formula, symmetry, case, method, remark, result, lab value
tetragonal Ni2NCl, P-4m2, -, PBE, -, avg. Fermi velocity v_F 1.437 10⁵ m/s, -
Pb3F5I, Cmc21, at 3 GPa, PBEsol, -, a 4.195 angstrom; b-axis length 7.269 angstrom; unit-cell parameter c 21.82 angstrom; calculated density 8.421 g/cc; mean NN distance 2.510 angstrom; smallest first-neighbour distance of lead 2.289 angstrom, -
Rh2O3(II)-type Al2O3, -, -, HSE06+D3(BJ)-ATM, -, calculated VBM–CBM gap 7.41 eV, "Al2O3 (sapphire, R-3c): band gap = 9.0 eV"
rhombohedral ZnSiTe3, R3c, -, WC, -, minimum optical phonon frequency ω_min at the Γ point (imaginary modes negative) 47.11 cm^-1, -
orthorhombic Mn2PbSn2, Cmce, -, PBE, -, volume per atom 21.2 A^3/atom, -
Mn3IrN, Pm-3m, -0.5% biaxial strain in the (001) plane, PBEsol, doubtful, density of electronic states g(E) within roughly 0.2 eV on either side of the Fermi level 1.250 states/eV per atom; E_strained − E_unstrained 1.245 meV/atom; average in-plane stress (tensile positive) -3.679 GPa, -
TiZr3O8, I4/mmm, at 6 GPa, rigid-ion Morse (force field), -, volume per atom 10.6 A^3/atom, -
cubic ordered Al0.75Ga0.25Sb, P-43m, under 1.5 GPa, PET-OMat-S (machine-learned potential), -, volume per atom 29.3 A^3/atom, -
hexagonal diamond Si, -, (0001) in-plane biaxial strain of +3%, MACE-MPA-0 (machine-learned potential), without LO-TO splitting, ω_max(Γ) 400 cm^-1, "unstrained Si (4-layer polytype, P63/mmc): highest zone-centre phonon = 516 cm⁻¹ (powder, Raman at room temperature)"
rhombohedral ordered Sc0.5Ga0.5N, R-3m, cell parameters taken from ScAlN2, PBEsol, without LO-TO splitting, ω_max(Γ) 684 cm^-1, -
orthorhombic HfTi2VO8, Cmmm, (010) in-plane biaxial strain of -1.6%, PBE, "doubtful: the average over energy may be far from the value at the Fermi level itself, and can even change the other way", density of electronic states g(E) within roughly 0.4 eV on either side of the Fermi level 0.260 states/eV per atom; spin polarisation of the electronic states near the Fermi level 93.32 %, -
rhombohedral TiBiFe2O6, R3, under 3 GPa, PBEsol, not the ground state, volumetric change -1.876 %, -
rhombohedral PbCdTe2, R-3m, (0001) in-plane biaxial strain of -0.5%, PBEsol, -, calculated VBM–CBM gap 0.00 eV, -
Ag2HgBi, F-43m, -, PET-MAD-S 1.6 (machine-learned potential), -, heat of formation 0.21 eV per atom, -
TaS2, -, "two-dimensional structure, under an in-plane biaxial strain of -0.75%", MS2, -, density of electronic states g(E) within roughly 0.2 eV on either side of the Fermi level 0.731 states/eV per atom; E_strained − E_unstrained 1.986 meV/atom; mean in-plane 2D stress (positive = tensile) -1.289 N/m, -
hausmannite (Mn3O4), -, -, LDA, not the ground state; doubtful: it relaxed to a cell whose proportions differ from the given one's by over 8%, volume per atom 9.5 A^3/atom, volume = 11.21 Å³/atom (diffraction)
cubic Ta3MoC4, Pm-3m, -, PET-OMat-S (machine-learned potential), -, volume per atom 11.0 A^3/atom, -
monoclinic Au2CuSn3, C2/m, -, PBEsol, -, density of electronic states g(E) within roughly 0.4 eV on either side of the Fermi level 0.366 states/eV per atom, -
cubic AgSn, Pm-3m, -, vdW-DF-C09, -, density of electronic states g(E) within roughly 0.2 eV on either side of the Fermi level 0.348 states/eV per atom; avg. Fermi velocity v_F 12.24 10⁵ m/s; elastic stiffness constant C11 75.97 GPa; elastic stiffness constant C12 81.46 GPa, -
tetragonal ordered Zr0.75Hf0.25O2, P4/mmm, under 1.5 GPa, r²SCAN, -, a 3.586 angstrom; unit-cell parameter c 10.14 angstrom; calculated density 7.384 g/cc; mean NN distance 2.195 angstrom; smallest first-neighbour distance of hafnium 2.190 angstrom; d_max from Hf to its first coordination shell 2.190 angstrom, -
MgTe3, P-421m, -3% biaxial strain in the (001) plane, PET-MAD-S 1.6 (machine-learned potential), without LO-TO splitting, ω_max(Γ) 264 cm^-1, -
tetragonal CrSO6, I4/mmm, under 7.5 GPa, PET-OMat-S (machine-learned potential), doubtful: it relaxed to a cell whose proportions differ from the given one's by over 8%, volume per atom 11.0 A^3/atom, -
MoSTe, P63mc, -, optB88-vdW, -, volume per atom 22.4 A^3/atom, -
monoclinic In5AlP6, Cm, -, MACE-MPA-0 (machine-learned potential), -, volume per atom 25.6 A^3/atom, -